First-principles data

FeCaF₆ (#4); r²SCAN+U; volume: 13 Å³/atom
Pb₃Ni₂La₁₂ (#139); DFT-r2SCAN; volume: 32 Å³/atom
Tl₁₀SeI₈ (#1); DFT-PBE; volume: 46 Å³/atom
SnIr₂Hf₂ (#156); DFT-PBE; volume: 20 Å³/atom
K2Ge4O9 (P63/m); DFT-r2SCAN; volume: 14 Å³/atom [experiment: K2Ge4O9 (P-3c1): volume = 13.23 Å³/atom (295 K, diffraction)]
Li₈GeO₆ (#148); DFT-r2SCAN; volume: 8 Å³/atom [experiment: Li8GeO6 (P63cm): volume = 9.37 Å³/atom (diffraction)]
MnCl₂ (#166); DFT-PBE; volume: 27 Å³/atom
Zn₃RuBa₂As₄ (#12); DFT-r2SCAN; volume: 23 Å³/atom
Nb₉O₁₈I₁₀ (#2); r²SCAN+rVV10; volume: 21 Å³/atom
Be₁₂Cu₅Y₂ (#8); DFT-PBE; volume: 11 Å³/atom
Zr₃C₂N (#71); DFT-r2SCAN; volume: 13 Å³/atom
Bi₂HgCs₄ (#166); r²SCAN+rVV10; volume: 56 Å³/atom
VHSe2 (P63/mmc), no spin; r²SCAN+rVV10; volume: 15 Å³/atom
ErSF (#186); DFT-PBE; volume: 19 Å³/atom [experiment: ErSF (P4/nmm): volume = 15.94 Å³/atom (diffraction)]
H₃AsO₄ (#4); DFT-r2SCAN; volume: 11 Å³/atom
SiNH₆I (#31); r²SCAN+D4; volume: 14 Å³/atom
Na₂AcCmPo₄ (#119); DFT-r2SCAN; volume: 37 Å³/atom
Ta3NbC4 (Pm-3m); DFT-r2SCAN; volume: 11 Å³/atom
BiYSr₂O₆ (#14); DFT-PBE; volume: 15 Å³/atom
ZrMn₁₁Si₁₆O₄₈ (#21); r²SCAN+U+rVV10; volume: 10 Å³/atom
SnTl₂Te₅ (#140); DFT-r2SCAN; volume: 35 Å³/atom
Co₂Fe₂CaB₄ (#81); DFT-r2SCAN; volume: 10 Å³/atom
Zn₂La (#74); DFT-PBE; volume: 23 Å³/atom [experiment: volume = 23.00 Å³/atom (diffraction)]
Rb₂InH₆B (#11); DFT-r2SCAN; volume: 19 Å³/atom
ilmenite-type SnMnO₃ (#148); DFT-r2SCAN; volume: 12 Å³/atom [experiment: volume = 12.02 Å³/atom (diffraction)]
Ti₂BaO₅ (#59); DFT-r2SCAN; volume: 15 Å³/atom [experiment: Ti2BaO5 (C2): volume = 12.70 Å³/atom (293 K, diffraction)]
ScGeSe₃ (#148); r²SCAN+rVV10; volume: 25 Å³/atom
HgLa₂O₂S₂ (#137); DFT-HSE06; volume: 21 Å³/atom
BeW (#221); DFT-PBE; volume: 12 Å³/atom
Sc₂PbO₄ (#63); r²SCAN+rVV10; volume: 13 Å³/atom
PbCuO2 (Imma); r²SCAN+rVV10; volume: 14 Å³/atom
LaGe₂ (#164); DFT-PBEsol; volume: 23 Å³/atom